Within PBE, Ni2Al3In3 (P2/m) (remark: doubtful: the cell and its end members may not have kept one structure) is found to have a ΔH_mix relative to NiAl3 (R-3m) and NiIn3 (R-3m) of 119.0 meV atom⁻¹.
Sc9Al2InN12 (C2/m) was studied in PBEsol, where its theoretical density equals 4.731 g/cm^3, its mean NN distance equals 2.172 angstrom, its unit-cell edge length a equals 5.440 angstrom, its unit cell dimension b equals 9.422 angstrom, its length of lattice vector c equals 10.31 angstrom and its β angle of the conventional unit cell equals 100.1 degrees.
LiAg2 (P2/m) was studied in LDA, where its atomic volume equals 15.0 A^3/atom.
Within MS2, a neutral vacant B site in thorium boride ThB6 (No. 221) (supercell of 28 atoms) is found to have a density of electronic states g(E) within roughly 0.4 eV on either side of the Fermi level of 0.182 states/eV per atom.
A slab model of the (111) surface of magnesium silicide Mg2Si (thickness ≈ 15 Å, Ca substituted for the outermost Mg) was studied in PBEsol (remark: doubtful: the gap is so narrow that the bands may be crossed or inverted), where its theoretical lowest direct band-gap energy E_dir equals 0.042 eV.
When bulk CrSi2 (P6222) is measured, the band gap is 0.35 eV. Within PBE, the (0001) face of chromium silicide CrSi2 (No. 181) (film 12.7 angstroms in thickness) (remark: doubtful) is found to have a theoretical E_gap of 0.00 eV.
The (010) face of scandium aluminum indium nitride Sc4AlInN6 (No. 65) (film 6.7 angstroms in thickness) was studied in PBEsol, where its ionization potential equals 3.77 eV.
A neutral Te-on-Bi antisite defect in SnBiSbTe4 (No. 160) (28-atom simulation cell, with respect to the elemental phases) was studied in LDA (remark: doubtful: it includes the strain energy of another functional's geometry), where its E_form equals 1.20 eV.
Rb2AgSbI6 (No. 123) was studied in PET-MAD-S 1.6 (machine-learned potential), where its atomic volume equals 43.5 A^3/atom.
Within PBE, Pd4SiGe3 (No. 107) is found to have a ΔEf of -0.41 eV per atom.
Measurements on Au (Fm-3m) find a volume of 16.96 Å³/atom (diffraction). Within PET-MAD-S 1.6 (machine-learned potential), dhcp Au is found to have an atomic volume of 17.8 A^3/atom.
In the lab, bulk SiO2 (P42/mnm) shows an optical gap of 8.75 eV (single crystal, 290 K, optical absorption threshold). Within HSEsol, the (110) face of orthorhombic tridymite (SiO2) (No. 20) (film 4.4 angstroms in thickness) is found to have a theoretical lowest direct band-gap energy E_dir of 7.279 eV.
A 2D slab of MoSSe was studied in r²SCAN, where its unit-cell edge length a equals 3.251 angstrom, its unit cell dimension b equals 5.625 angstrom and its vertical distance between the top and bottom atoms equals 3.345 angstrom.
Within PBE, the (001) face of platinum palladium silicide PtPdSi2 (No. 11) (film 18.2 angstroms in thickness) is found to have a density of electronic states g(E) within roughly 0.2 eV on either side of the Fermi level of 0.359 states/eV per atom.
The (100) face of zirconium selenide ZrSe2 (No. 29) (film 13.3 angstroms in thickness) was studied in PBEsol, where its mean NN distance equals 2.586 angstrom, its film thickness (nucleus to nucleus) equals 12.18 angstrom and its closest atom–atom distance equals 2.449 angstrom.
Within r2SCAN+SOC, B substituting for C (next to 3 Nb and 3 Ta) in hafnium tantalum niobium carbide HfTa2Nb2C5 (No. 8) (site fraction 1/15) is found to have a density of electronic states g(E) within roughly 0.4 eV on either side of the Fermi level of 0.285 states/eV per atom.
Within PBE, Pb2SnGeCl8 (No. 10) is found to have a mean nearest-neighbour (NN) distance of tin for a coordination number of 8 of 3.008 angstrom and a mean nearest-neighbour (NN) distance of germanium for a coordination number of 8 of 2.920 angstrom.
Within PBEsol, Sn substituting for In in Au-Ag-In compound AuAgIn (No. 216) (site fraction 1/8) is found to have a substitutional energy of -0.06 eV.
The (010) surface of Ga3Al2As2Sb3 (Cm) (8.4 Å film) was studied in LDA, where its theoretical lowest direct band-gap energy E_dir equals 0.784 eV.
In experiments on SnTe (Fm-3m), the formation enthalpy is -61.1 kJ/mol (cubic). Within SCAN, rock-salt SnTe (No. 225) (remark: doubtful: it includes the strain energy of another functional's geometry) is found to have a ΔEf of -0.21 eV per atom.
AgPS3(110) (No. 12) (film 22.6 angstroms in thickness) was studied in PBE, where its EA equals 4.28 eV.
Al substituting for Si (site 1 of 8) in tin silicide Sn3Si4 (No. 160) (4.17% Al-doped) was studied in r²SCAN, where its density of electronic states g(E) within roughly 0.4 eV on either side of the Fermi level equals 0.127 states/eV per atom.
When Bi2Te3 (R-3m) is measured, the smallest direct gap is 0.18 eV. Within PBE, the bismuth telluride Bi2Te3 (No. 166) is found to have a theoretical lowest direct band-gap energy E_dir of 0.243 eV.
Within r²SCAN, N substituting for O (3-fold site) in γ-HMnO2 (P21/c) (1 in 16) is found to have a total spin magnetic moment of the cell of 1 Bohr magnetons and a largest atomic spin magnetic moment of 3.238 Bohr magnetons.
A neutral Al-on-Ga antisite defect (site 3 of 3) in indium gallium aluminum nitride In4Ga3AlN8 (No. 156) (supercell of 48 atoms) was studied in HSE06@PBE, where its theoretical widest gap in the density of states around EF equals 1.215 eV and its theoretical occupied-unoccupied gap equals 1.215 eV.
The (100) face of nickel telluride Ni3Te2 (No. 11) (film 12.2 angstroms in thickness) was studied in MACE-MPA-0 (machine-learned potential), where its E_surf equals 0.27 J m-2.
Within PBE, the (010) face of hafnium titanium nitride HfTi3N4 (No. 12) (film 6.1 angstroms in thickness) is found to have an E_surf of 2.71 J m-2.
As measured, the (110) surface of GaP (F-43m) has an ionisation energy of 5.95 eV ((110) face). 3C-GaP(110) (film 3.9 angstroms in thickness) was studied in r²SCAN, where its ionization potential equals 5.89 eV.
Ba3ZrTiSnO9 (Amm2) was studied in PBE, where its atomic volume equals 14.2 A^3/atom.
Ti2GeSi3 (No. 5) was studied in PBEsol, where its closest atom–atom distance equals 2.538 angstrom.
Within PW91, the (100) surface of NbW (Cmmm) (9.6 Å film) is found to have a density of electronic states g(E) within roughly 0.2 eV on either side of the Fermi level of 1.232 states/eV per atom.
Within PBEsol, Si6Sn5Ge (No. 8) is found to have a theoretical density of 4.473 g/cm^3, a mean NN distance of 2.456 angstrom, a unit-cell edge length a of 13.84 angstrom, a unit cell dimension b of 4.182 angstrom, a length of lattice vector c of 11.83 angstrom and a β angle of the conventional unit cell of 115.2 degrees.